{"compound": "Ag5Al4", "space_group": "Immm, #71", "system": "(010) in-plane biaxial strain of +2.4%", "method": "DFT-r2SCAN", "computed E_gap [eV]": 0.0}
{"compound": "Rb2TlPO4", "space_group": "Imm2, #44", "method": "GW (G₀W₀@r²SCAN)", "computed E_gap [eV]": 5.8}
{"compound": "WMo3S4Se2Te2", "space_group": "P3m1, #156", "system": "P3m1-type order, 0% pairs of dissimilar atoms", "method": "HSE06+D3(BJ)", "computed E_gap [eV]": 0.0}
{"compound": "AuGeSb", "space_group": "F-43m, #216", "system": "+3% uniaxial strain parallel to [110]", "method": "MS2", "computed E_gap [eV]": 0.0}
{"compound": "Cu4CdAl", "space_group": "C2/m", "method": "DFT-HSE06", "computed E_gap [eV]": 0.0}
{"compound": "LaPtAu2", "space_group": "C2/c", "system": "at 4.5 GPa", "method": "rMS-RPBEl", "computed E_gap [eV]": 0.0}
{"compound": "PbHg4S5", "space_group": "I4/mmm, #139", "method": "DFT-r2SCAN", "computed E_gap [eV]": 0.0}
{"compound": "HgPb2ZnSeTe3", "space_group": "Pmm2, #25", "method": "B1WC", "computed E_gap [eV]": 0.9}
{"compound": "C10H10O4Te2", "space_group": "P-1", "system": "at 1.5 GPa", "method": "DD-r²SCANH", "computed E_gap [eV]": 4.2}
{"compound": "Ge6Si3C", "space_group": "I-4m2, #119", "method": "DFT-HSE06", "computed E_gap [eV]": 0.5}
{"compound": "Fe2Ga2S5", "space_group": "P63/mmc", "method": "rev-vdW-DF2", "computed E_gap [eV]": 0.0}
{"compound": "SbCl5", "space_group": "P21/c", "system": "at 2 GPa", "method": "rVV10", "computed E_gap [eV]": 1.2}
{"compound": "NaAgZnSnS4", "space_group": "I-4, #82", "system": "(100) in-plane biaxial strain of +2%", "method": "TASK", "computed E_gap [eV]": 2.1}
{"compound": "NaAgSe", "space_group": "Cmme, #67", "system": "lattice fixed to that of NaAgS", "method": "DFT-r2SCAN", "computed E_gap [eV]": 2.3}
{"compound": "calcium ferrite-type CaAl2O4", "space_group": "Pnma", "method": "r²SCANh", "computed E_gap [eV]": 6.4}
{"compound": "Ba2CN2Cl2", "space_group": "C2/m", "system": "on the lattice of Eu2CN2Cl2", "method": "DFT-HSE06", "computed E_gap [eV]": 5.2}
{"compound": "Ag6AsPSe8", "space_group": "Pm", "method": "DFT-HSE06", "remark": "doubtful: the cells may differ in a second way, such as a distortion that only some of them made, so their differences needn't come from the stated change", "computed E_gap [eV]": 1.1}
{"compound": "Ni8As2P", "space_group": "C2/m, #12", "method": "DFT-HSE06", "computed E_gap [eV]": 0.0}
{"compound": "PbS", "space_group": "Cmcm, #63", "method": "DFT (LDA)", "computed E_gap [eV]": 1.0, "observed": "PbS (phase not stated): band gap 0.4 eV (298 K, depends on assumed effective masses, p-n junction measurements)"}
{"compound": "Fe5Al2Si", "space_group": "Fmmm, #69", "method": "DFT-HSE06", "computed E_gap [eV]": 0.0}
{"compound": "LiTaO3", "space_group": "R-3c", "method": "DFT-HSE06", "computed E_gap [eV]": 4.8, "observed": "LiTaO3 (R3c): band gap 4.7 eV"}
{"compound": "La2Zr2O7 pyrochlore", "method": "M05", "computed E_gap [eV]": 6.8}
{"compound": "CsHgTlCl6", "space_group": "P312, #149", "method": "DFT-HSE06", "computed E_gap [eV]": 3.4}
{"compound": "KSnSb", "space_group": "P6_3mc, #186", "method": "HSE06@PBE", "computed E_gap [eV]": 0.5, "observed": "band gap 0.54 eV (powder, diffuse reflectance)"}
{"compound": "KV2S2O", "space_group": "P4/mmm, #123", "system": "(001) biaxial strain, ε∥ = +1.6%, ε⊥ = 0", "method": "HSE03", "computed E_gap [eV]": 0.0}
{"compound": "In3GaAs3Bi", "space_group": "P4/mmm, #123", "method": "DFT-HSE06", "computed E_gap [eV]": 0.0}
{"compound": "Ge3SSe3Te2", "space_group": "P3m1, #156", "system": "(0001) biaxial strain, ε∥ = -3.6%, ε⊥ = 0", "method": "r²SCAN+rVV10", "computed E_gap [eV]": 0.0}
{"compound": "HfMn2Ga5", "space_group": "I4/mmm, #139", "system": "magnetic moments reversed on every other (101) plane", "method": "DFT-r2SCAN", "computed E_gap [eV]": 0.0}
{"compound": "NaLiPb2Cl6", "space_group": "R3, #146", "system": "lattice fixed to that of NaLiSn2Cl6", "method": "DFT-HSE06", "computed E_gap [eV]": 4.8}
{"compound": "Fe2PtAl3", "space_group": "P4/mmm, #123", "system": "-2% uniaxial strain parallel to [100]", "method": "DFT-PBEsol", "computed E_gap [eV]": 0.0}
{"compound": "HfZrMo4O16", "space_group": "C2, #5", "system": "at 20 GPa", "method": "DFT-HSE06", "computed E_gap [eV]": 4.2}
{"compound": "TaW2S4Se2", "space_group": "P3m1, #156", "system": "(0001) in-plane biaxial strain of +2.25%", "method": "DFT (LDA)", "computed E_gap [eV]": 0.0}